{"compound": "cubic Laves phase LaAl2", "space_group": "Fd-3m", "system": "at 4.5 GPa", "method": "PET-OMAD-S (machine-learned potential)", "volume [Å³ per atom]": 20.2}
{"compound": "Cs2SnPbCl6", "space_group": "P4/mmm", "method": "PET-MAD-S 1.6+D3(BJ) (machine-learned potential)", "volume [Å³ per atom]": 35.0}
{"compound": "GaYBN3", "space_group": "P3m1", "method": "PBE", "volume [Å³ per atom]": 11.9}
{"compound": "Li2IrFeO4", "space_group": "R-3m", "method": "MACE-MPA-0 (machine-learned potential)", "volume [Å³ per atom]": 10.0}
{"compound": "Li2ZnSnS4", "space_group": "I-42m", "system": "+1.5% axial strain in the [100] direction", "method": "PBE", "volume [Å³ per atom]": 21.7}
{"compound": "Pb2ZrHfO6", "space_group": "R3m", "system": "-0.8% axial strain in the [0001] direction", "method": "PBE", "volume [Å³ per atom]": 14.8}
{"compound": "Ga4TeSeS2", "space_group": "P3m1", "method": "PBE+D3(BJ)", "volume [Å³ per atom]": 24.3}
{"compound": "PbSiGe2", "space_group": "P3m1", "system": "(0001)-plane biaxial strain: -1.5%", "method": "PET-MAD-S 1.6 (machine-learned potential)", "volume [Å³ per atom]": 25.8}
{"compound": "Ti2N2O", "space_group": "Cmc21", "method": "LDA", "volume [Å³ per atom]": 15.9}
{"compound": "NiCrO3", "space_group": "R3", "method": "PET-OMat-S (machine-learned potential)", "remark": "doubtful", "volume [Å³ per atom]": 9.9}
{"compound": "YSc2AlN4", "space_group": "I-4m2", "method": "PBEsol", "volume [Å³ per atom]": 11.5}
{"compound": "bismuth", "space_group": "Im-3m", "method": "rSCAN", "volume [Å³ per atom]": 31.2, "expt.": "Bi (R-3m): volume = 35.38 Å³/atom (diffraction)"}
{"compound": "HfPtSe4", "space_group": "P-3m1", "method": "r2SCAN+rVV10", "volume [Å³ per atom]": 23.6}
{"compound": "PbSi3", "space_group": "P-4m2", "method": "PBE", "volume [Å³ per atom]": 25.2}
{"compound": "CsLiSnN2", "space_group": "P-4m2", "system": "-0.5% biaxial strain in the (001) plane", "method": "PET-OMat-S (machine-learned potential)", "volume [Å³ per atom]": 19.7}
{"compound": "Sc7InN8", "space_group": "P2/m", "system": "at 6 GPa", "method": "PET-OMat-S (machine-learned potential)", "volume [Å³ per atom]": 11.4}
{"compound": "lanthanum aluminate", "space_group": "Imma", "system": "+2% axial strain in the [001] direction", "method": "MACE-MPA-0+D3(BJ) (machine-learned potential)", "volume [Å³ per atom]": 11.1, "expt.": "unstrained LaAlO3 (Pm-3m): volume = 11.08 Å³/atom (diffraction)"}
{"compound": "MnFePtNi9", "space_group": "P3m1", "system": "-1.6% biaxial strain in the (0001) plane", "method": "MACE-MPA-0 (machine-learned potential)", "volume [Å³ per atom]": 11.4}
{"compound": "Ba3TaTi2O9", "space_group": "P4/mmm", "system": "-1% axial strain in the [110] direction", "method": "MACE-MPA-0 (machine-learned potential)", "volume [Å³ per atom]": 13.6}
{"compound": "WRe7", "space_group": "Pmmm", "system": "+3% axial strain in the [100] direction", "method": "SevenNet-0 (machine-learned potential)", "volume [Å³ per atom]": 15.2}
{"compound": "ZrSiC2", "space_group": "R3m", "system": "+2.25% uniaxial strain along [0001]", "method": "LDA", "volume [Å³ per atom]": 13.0}
{"compound": "GaInAlN3", "space_group": "P3m1", "method": "AM05", "volume [Å³ per atom]": 10.1}
{"compound": "SnPb2S3", "space_group": "I4/mmm", "system": "-0.75% axial strain in the [001] direction", "method": "PET-OMAD-S (machine-learned potential)", "volume [Å³ per atom]": 24.9}
{"compound": "ZrMoC2", "space_group": "P4/mmm", "method": "PBEsol", "volume [Å³ per atom]": 11.3}